Computed values

We ran r2SCAN+rVV10 on Ba2ReO5(CN) [Pm] and found that its total magnetic moment per atom is 0.00 μB/atom. When LiC₂O₂ [I4/m] is calculated with r²SCAN, the enthalpy of formation is -1.10 eV/atom. When Cs₂TeS₂ [Cmc2₁] (start: r²SCAN) is calculated with G₀W₀@r2SCAN, the smallest direct energy gap from single-shot GW with r²SCAN orbitals and eigenvalues is 2.76 eV and the difference between the direct and fundamental band gaps (G0W0 from r2SCAN) is 0.00 eV. We ran r2SCAN+rVV10 on the cesium gold cadmium hydride Cs₃AuCdH₄ [I4/mcm] and found that its enthalpy of formation is -0.21 eV/atom. We ran r2SCAN+rVV10, from the optical spectrum on the sodium barium telluride Na₄BaTe₂ [R3m] and found that its conduction-electron plasma energy is 1.94 eV. When the silver copper zirconium selenide AgCuZrSe₃ [Pmma] is calculated with r²SCAN, the enthalpy of formation is -0.84 eV/atom. We ran r²SCAN on the barium hafnium titanium oxide Ba₂HfTiO₆ [Fm3̄m] and found that its position of the strongest Raman peak above 50 cm⁻¹ is 786 1/cm, its Raman scattering efficiency of the strongest peak above 50 cm⁻¹ is 61.5 10⁻⁹ per cm and steradian, its total Raman scattering efficiency above 50 cm⁻¹ (excluding LO modes) is 101.9 10⁻⁹ per cm and steradian, its integrated intensity of the dominant Raman line normalised to the sum over all lines above 50 cm⁻¹ (LO lines excluded) is 60 % and its maximum phonon frequency ω_max at the Gamma point (no NAC) is 786 1/cm. We ran optB86b-vdW on the cadmium tin iodide CdSnI₄ [R3̄m] and found that its mean atomic volume is 38.0 Å³ per atom. When Ca₃H₄(CN₂) [R3̄m] is calculated with r2SCAN+rVV10, the D_calc is 2.01 g/cm3, the signed distance to the hull of all other phases (positive above) is 27 meV per atom and the crystal binding energy relative to isolated atoms is 4.14 eV/atom. When MgCoRh₂ intermetallic [Fm3̄m] is calculated with r²SCAN, the total magnetic moment per atom is 0.95 μB/atom. We ran HSE06 on AgGaSe2 [P-4m2] and found that its calculated VBM–CBM gap is 0.89 eV. When AgGaSe2 (I-42d) is measured, the band gap is 1.83 eV. We ran r²SCAN on the potassium lithium indium oxide K₂Li₃InO₄ [P1̄] and found that its enthalpy of formation is -1.79 eV/atom. We ran r²SCAN on the nickel beryllium germanide NiBe₄Ge [F4̄3m] and found that its total magnetic moment per atom is 0.00 μB/atom. We ran PBE on LaMg₃NiIn intermetallic [Cmcm] and found that its D_calc is 4.63 g/cm3, its signed distance to the hull of all other phases (positive above) is 72 meV per atom, its crystal binding energy relative to isolated atoms is 2.87 eV/atom and its density of states at the Fermi level is 0.80 per eV per atom. We ran r2SCAN, from the optical spectrum on Mg3Pt4Sb4 [P-43m] and found that its conduction-electron plasma energy is 5.36 eV. We ran r2SCAN+rVV10 on the potassium silver rhenium oxide KAgRe₂O₈ [I4̄] and found that its total magnetic moment per atom is 0.00 μB/atom. When H3AsO3 [R3] is calculated with r2SCAN+rVV10, the crystal lattice energy is 135.1 kJ/mol. When Cd₃In₂Te₅Cl₂ [Pmma] is calculated with r2SCAN+rVV10, the calculated VBM–CBM gap is 1.44 eV. When the lithium nickel germanide Li₂NiGe₃ [P6₃/mmc] (wavelength: 155, thickness: 10) is calculated with r2SCAN, from the optical spectrum, the conduction-electron plasma energy is 4.55 eV. We ran Boltzmann equation in PET-MAD, on a structure that the potential relaxed and DFT didn't on Y₂Si₂O₇ [C2/m] (temperature: 300) and found that its proportion of lattice thermal conductivity due to interband phonon tunnelling at room temperature (Boltzmann transport, machine-learned interatomic potential) is 3 %, its fraction of the scattering of heat-carrying phonons arising from four-phonon (4ph) processes at room temperature in a Boltzmann transport calculation with a machine learning interatomic potential (MLIP) is 14 % and its κ-weighted median phonon MFP (MLIP, BTE, 300 K) is 33.1 nm. We ran r²SCAN on the sodium calcium arsenide NaCaAs [P6̄2m] and found that its enthalpy of formation is -1.03 eV/atom. When CuAu-ordered CuAlSe₂ [P4̄m2] is calculated with HSE06, the mean atomic volume is 21.9 Å³ per atom. When CuAlSe2 (I-42d) is measured, the volume is 21.54 Å³/atom (diffraction). We ran r²SCAN on the thorium beryllium aluminum germanide Th₂BeAl₂Ge [Imm2] and found that its mean atomic volume is 21.5 Å³ per atom. When LiRhAl2 [Fm-3m] is calculated with r²SCAN, the r2SCAN plasma frequency is 7.35 eV, the r2SCAN square-wire resistivity ρ (w = 8 nm, T = 300 K) is 19.4 uOhm cm, the Ziman resistivity ρ_e-ph at T = 77 K (r²SCAN) is 1.16 uOhm cm, the r2SCAN phonon-limited TCR at room temperature is 0.38 % per K, the r2SCAN Drude scattering time τ at room temperature is 10.4 fs and the resistivity ratio of the least conductive to the most conductive direction at the r2SCAN level is 1.